DFT results

Formula, Space group, System, experiment, Method, Remark, Result
chalcopyrite LiGaTe2, I-42d, -, -, rSCAN, -, harmonic mean of the directional hole effective masses 0.376 m_e
SrPbO3 (strontium plumbate), No. 167, -, -, HISS, doubtful, harmonic mean of the directional hole effective masses 0.656 m_e
monoclinic Y2O3, C2/m, -, -, PBEsol, doubtful, harmonic mean of the directional hole effective masses 1.267 m_e
Bi2WO6 (bismuth tungstate), No. 41, -4.5% biaxial strain in the (001) plane, -, r2SCAN, doubtful, harmonic mean of the directional hole effective masses 2.879 m_e
SiBr4 (silicon tetrabromide), No. 15, -, -, rev-vdW-DF2, doubtful, harmonic mean of the directional hole effective masses 2.478 m_e
Cs2TaOI5, I4mm, -, -, TASK, -, harmonic mean of the directional hole effective masses 1.108 m_e
Bi2O2Se (bismuth oxyselenide), No. 139, -0.8% uniaxial strain along [100], "unstrained Bi2O2Se (I4/mmm): hole mass 2.41 m_e (single crystal, longitudinal, ARPES)", HLE17, -, harmonic mean of the directional hole effective masses 0.563 m_e
KCdCl2Br, No. 123, -, -, BLYP, -, harmonic mean of the directional hole effective masses 1.610 m_e; G_Hill 10.19 GPa; isotropic Young's modulus in the Voigt–Reuss–Hill (VRH) scheme 26.92 GPa; C11 47.05 GPa; C12 15.22 GPa
C14H10, No. 4, at 1 GPa, -, SOGGA, -, harmonic mean of the directional hole effective masses 1.950 m_e
K2BaSnI6, No. 146, -, -, r2SCAN, doubtful, harmonic mean of the directional hole effective masses 1.613 m_e
Cd2Be4Se3Te3, P3m1, -, -, SG4, -, harmonic mean of the directional hole effective masses 0.334 m_e
Fr5BrClI3, P-1, P1 order with 42% unlike pairs, -, PBEsol, doubtful, harmonic mean of the directional hole effective masses 1.649 m_e
BaPd2S4, P21/m, -1.6% biaxial strain in the (001) plane, -, r2SCAN, -, harmonic mean of the directional hole effective masses 1.380 m_e; energy difference ΔE with respect to the unstrained lattice 3.050 meV atom⁻¹; average in-plane stress (σ_xx + σ_yy)/2 (tensile > 0) -1.304 GPa
PbSrSTe, No. 160, -, -, PBEsol, -, harmonic mean of the directional hole effective masses 0.447 m_e; G_Hill 24.80 GPa; isotropic Young's modulus in the Voigt–Reuss–Hill (VRH) scheme 62.98 GPa; C11 76.02 GPa; C12 25.94 GPa
BaCaSbBr, No. 166, -, -, HSE06, doubtful, harmonic mean of the directional hole effective masses 2.944 m_e
BaCaRuInO6, F-43m, -, -, MVS, not the ground state; doubtful, harmonic mean of the directional hole effective masses 1.898 m_e
C23H12F3NO6S4, No. 2, at 2 GPa, -, r2SCAN+D3(BJ), -, harmonic mean of the directional hole effective masses 3.970 m_e
CO2 (carbon dioxide), No. 136, at 1 GPa, -, HSE06+D3, doubtful: two programs disagree under rVV10, harmonic mean of the directional hole effective masses 2.630 m_e
CdAl4Sb4Te, No. 160, -, -, r2SCAN, -, harmonic mean of the directional hole effective masses 0.226 m_e
CsMgIrCl6, No. 149, -, -, HSEsol, doubtful, harmonic mean of the directional hole effective masses 3.133 m_e
KAlSe2, No. 140, "+2.4% biaxial strain in the (001) plane, other dimensions held", -, r2SCAN, doubtful, harmonic mean of the directional hole effective masses 1.304 m_e
15R-zinc sulfide, -, +1.5% uniaxial strain along [0001], unstrained ZnS (phase not stated): hole mass 0.58 m_e, PBEsol, -, harmonic mean of the directional hole effective masses 0.420 m_e; energy difference ΔE with respect to the unstrained lattice 1.554 meV atom⁻¹; uniaxial stress σ (positive in tension) 1.882 GPa
Ba2CaB6O12, R-3, -, -, WC, -, harmonic mean of the directional hole effective masses 2.592 m_e
AgAlSTe, No. 1, P1 order with 58% unlike pairs, -, r2SCAN, doubtful, harmonic mean of the directional hole effective masses 0.602 m_e
Mg2CdZn2Se5, I-4m2, +1.2% uniaxial strain along [100], -, r2SCAN, -, harmonic mean of the directional hole effective masses 0.451 m_e; energy difference ΔE with respect to the unstrained lattice 0.626 meV atom⁻¹; uniaxial stress σ (positive in tension) 0.694 GPa
InCoI3, No. 12, -, -, r2SCAN+rVV10, -, harmonic mean of the directional hole effective masses 2.591 m_e; largest atomic spin magnetic moment 2.445 Bohr magnetons
HfZrMo4O16, No. 5, at 5 GPa, -, PBEsol, -, harmonic mean of the directional hole effective masses 1.832 m_e
Hg3HfSe2Br6, No. 14, +1.12% shear strain between [100] and [010], -, AM05, -, harmonic mean of the directional hole effective masses 2.199 m_e
LaTiNO2, No. 51, -, -, PBEsol, -, harmonic mean of the directional hole effective masses 0.425 m_e
WMoSeTe3, No. 187, -, -, rev-vdW-DF2, -, harmonic mean of the directional hole effective masses 0.731 m_e
Al3B2As5, No. 119, -, -, TASK, -, harmonic mean of the directional hole effective masses 0.299 m_e
CaRuO4, No. 141, "-3% biaxial strain in the (001) plane, other dimensions held", -, PBEsol, -, harmonic mean of the directional hole effective masses 2.639 m_e; largest atomic spin magnetic moment 0.970 Bohr magnetons; energy difference ΔE with respect to the unstrained lattice 16.67 meV atom⁻¹; average in-plane stress (σ_xx + σ_yy)/2 (tensile > 0) -6.218 GPa